HSE06 gives NbCd2LuO6 in P2_1/c an atomic volume of 12.5 Å³ per atom.
PBE predicts that Al2CoLu2 in Immm has an atomic volume of 19.6 Å³ per atom.
PBE predicts that LaZnPO in R-3m has an atomic volume of 18.7 Å³ per atom.
r²SCAN+rVV10 predicts that ordered PdSe0.5S1.5 in P1 has an atomic volume of 19.8 Å³ per atom.
PBE predicts that cesium hexafluorophosphate in R-3m has an atomic volume of 18.1 Å³ per atom.
r²SCAN predicts that CrNiRbF6 in F-43m has an atomic volume of 13.7 Å³ per atom.
r²SCAN predicts that BeCuPt5 in P4/mmm has an atomic volume of 14.2 Å³ per atom.
PBE predicts that GaCoTaLi in F-43m has an atomic volume of 13.0 Å³ per atom.
r²SCAN+D4 gives SiH3I in P21/c an atomic volume of 19.6 Å³ per atom. When it is measured, the volume is 19.59 Å³/atom (diffraction).
r²SCAN+rVV10 predicts that ThCs2As2 in Ibam has an atomic volume of 45.3 Å³ per atom.
r²SCAN gives FeBiS2Cl in Pnma an atomic volume of 21.7 Å³ per atom.
r²SCAN predicts that lithium hexafluorotitanate in P-31m has an atomic volume of 10.1 Å³ per atom. Experimentally, Li2TiF6 (P42/mnm) has a volume of 10.64 Å³/atom (diffraction).
r²SCAN gives lutetium arsenate in I4_1/a an atomic volume of 11.2 Å³ per atom. In the lab, LuAsO4 (I41/amd) shows a volume of 12.53 Å³/atom (diffraction).
HSE06 gives beryllium carbonate in Ama2 an atomic volume of 10.4 Å³ per atom.
r²SCAN+rVV10 predicts that Ra2FrSbBr2 in P-3m1 has an atomic volume of 40.4 Å³ per atom.
PBE predicts that VSi in I4_1/amd has an atomic volume of 13.3 Å³ per atom.